DFT results

Mo3KS3 (space group P63/m), -1% biaxial strain parallel to (0001) by r2SCAN meta-GGA => computed band-gap energy 0.00 eV
SnHgAg2 (space group F-43m) by r2SCAN meta-GGA => computed band-gap energy 0.00 eV
MgSr2B2O6 (space group C2/m), -0.75% biaxial strain parallel to (010) by WC => computed band-gap energy 4.56 eV; vs measured: unstrained MgSr2B2O6 (C2/m): optical gap 7.21 eV (single crystal, UV cut-off edge in transmission)
RbKMg2F6 (space group P4/mmm), -2.4% biaxial strain in the (001) plane by HSE06@PBE => computed band-gap energy 9.80 eV